rhombohedral ZnAlAsS (R3m), (11-20) facet, 7.8 Å slab; PBEsol; ionization potential 5.70 eV
orthorhombic MgHg2Se3 (Imm2), (100) facet, 8.6 Å slab; EV93; ionization potential 5.36 eV
orthorhombic TlFeBr4 (Pnna), (001) facet, 10.1 Å slab; HISS (remark: not the ground state); ionization potential 8.12 eV
AgAuCl4, neutral vacancy on the Cl sublattice (1-fold site) in a sheet, calculated in a cell of 36 atoms; r2SCAN; ionization potential 6.94 eV
orthorhombic NiTeO4 (Imma), (110) facet, 6.4 Å slab; PBEsol (remark: not the ground state); ionization potential 5.80 eV
trigonal KMnSbI6 (P312), (11-20) facet, 7.6 Å slab; HISS; ionization potential 7.19 eV
Bi2Sb2Se3Te3, S substituting for Se (3-fold site) in a sheet, 1 in 6; HISS (remark: doubtful); ionization potential 5.97 eV
tetragonal Al2BP2As (I-4m2), (100) facet, 3.6 Å slab; PBEsol; ionization potential 5.03 eV
Ag3AsS4 (Pmn21), (100) surface, 7.7 Å film; r²SCAN+D3(BJ)-ATM; ionization potential 5.99 eV
hexagonal Y2PdAs2 (P63mc), (11-20) facet, 8.5 Å slab; r2SCAN; ionization potential 3.83 eV
rhombohedral Mg2Pb3S3Se2 (R-3m), (11-20) facet, 4.0 Å slab; AM05; ionization potential 5.11 eV
monoclinic Hf2SnSe6 (C2/m), freestanding sheet, 1-layer slab; optB88-vdW; ionization potential 6.14 eV
tetragonal SrTe3 (P-421m), (100) facet, 3.9 Å slab; PBEsol; ionization potential 4.48 eV
CdSn4Se5 (I4/mmm), (110) surface, 11.8 Å film; PBEsol; ionization potential 4.06 eV
monoclinic KCuH2 (C2/m), (110) facet, 16.6 Å slab; HISS; ionization potential 3.97 eV
orthorhombic TlIn4I5 (Immm), (100) facet, 9.6 Å slab; WC; ionization potential 4.86 eV
rh-In2O3, (0001) facet, 4.9 Å slab; PBEsol; ionization potential 5.66 eV [experiment: In2O3 (Ia-3): ionisation energy 8.15 eV]
SrCaSn, (110)-oriented film, t ≈ 11 Å, outermost Ca atoms replaced with Pb; HSE06; ionization potential 3.67 eV
monoclinic CaTi2WO8 (C2/m), (100) facet, 3.5 Å slab; PBEsol; ionization potential 4.92 eV
tetragonal AgPbSeF (P4/nmm), (101) facet, 11.2 Å slab; PBEsol; ionization potential 5.01 eV
monoclinic ZrS2 (P21/m), (100) facet, 4.8 Å slab; HSE06; ionization potential 6.52 eV [experiment: ZrS2 (P-3m1): ionisation energy 6.9 eV (single crystal, (001) face, photoemission threshold)]
SrWO4 (Cmc21), (110) surface, 7.5 Å film; PBEsol; ionization potential 5.83 eV
orthorhombic CoPSe (Pbca), (001) facet, 16.6 Å slab; PBEsol; ionization potential 4.85 eV
BeAg2SnS4 (I-42m), (100) surface, 5.2 Å film; HISS; ionization potential 6.31 eV